Calculated properties

## Ni₆CdAlC₂ [P4/mmm]
revTPSS results
density of states within about 0.2 eV of the Fermi level: 0.541 states/eV per atom

## Cu₃Ni [I4/mmm]
WC results
density of states within about 0.2 eV of the Fermi level: 0.470 states/eV per atom
mean Fermi velocity: 5.483 10⁵ m/s

## ZrOSe [I4̄m2], in the ZrOS lattice
PBE results
density of states within about 0.2 eV of the Fermi level: 0.075 states/eV per atom

## Zr₃CN [R3̄]
PBEsol results
density of states within about 0.2 eV of the Fermi level: 0.726 states/eV per atom

## NaSi [Fm-3m]
PBEsol results
density of states within about 0.2 eV of the Fermi level: 0.720 states/eV per atom
mean Fermi velocity: 6.649 10⁵ m/s
energy relative to the C2/c structure: 954.9 meV/atom

## Ti3V2N5 [R-3m], at 10 GPa
r²SCAN results
remark: doubtful
density of states within about 0.2 eV of the Fermi level: 0.467 states/eV per atom

## Ta4RuN5 [P-6m2]
PBEsol results
density of states within about 0.2 eV of the Fermi level: 0.396 states/eV per atom

## Li₄CuInSn₂ [R3̄m]
PBE+D3(BJ) results
density of states within about 0.2 eV of the Fermi level: 0.311 states/eV per atom

## SrCr₂As₂ [I4/mmm], +3.6% axial strain along [001] at fixed cross-section
BLYP results
density of states within about 0.2 eV of the Fermi level: 0.692 states/eV per atom
largest spin moment on one atom: 2.521 μB
observed: SrCr2As2 (I4/mmm): ordered moment = 1.9 μB (for Cr, give or take 0.1, at 12 K, by neutron diffraction, on a polycrystal)

## MoVP₂I₂ [P6̄m2], under 1.5 GPa pressure
PBEsol results
density of states within about 0.2 eV of the Fermi level: 1.559 states/eV per atom
largest spin moment on one atom: 0.017 μB

## LiZn [R3̄m], under 6 GPa pressure
AM05 results
density of states within about 0.2 eV of the Fermi level: 0.303 states/eV per atom
mean Fermi velocity: 9.940 10⁵ m/s

## beta-LiAl [Fd-3m], +0.75% biaxial strain in the (001) plane
LDA results
density of states within about 0.2 eV of the Fermi level: 0.182 states/eV per atom
mean Fermi velocity: 5.441 10⁵ m/s

## TaNb₂W₄Al [P4/mmm]
SCAN results
density of states within about 0.2 eV of the Fermi level: 0.794 states/eV per atom

## In₂Bi [Fd3̄m]
PBEsol results
density of states within about 0.2 eV of the Fermi level: 0.623 states/eV per atom

## Ni₃Al₄ [Cm]
PBEsol results
density of states within about 0.2 eV of the Fermi level: 0.333 states/eV per atom

## Mo₄SSeTe₆, sheet
PBEsol results
density of states within about 0.2 eV of the Fermi level: 0.328 states/eV per atom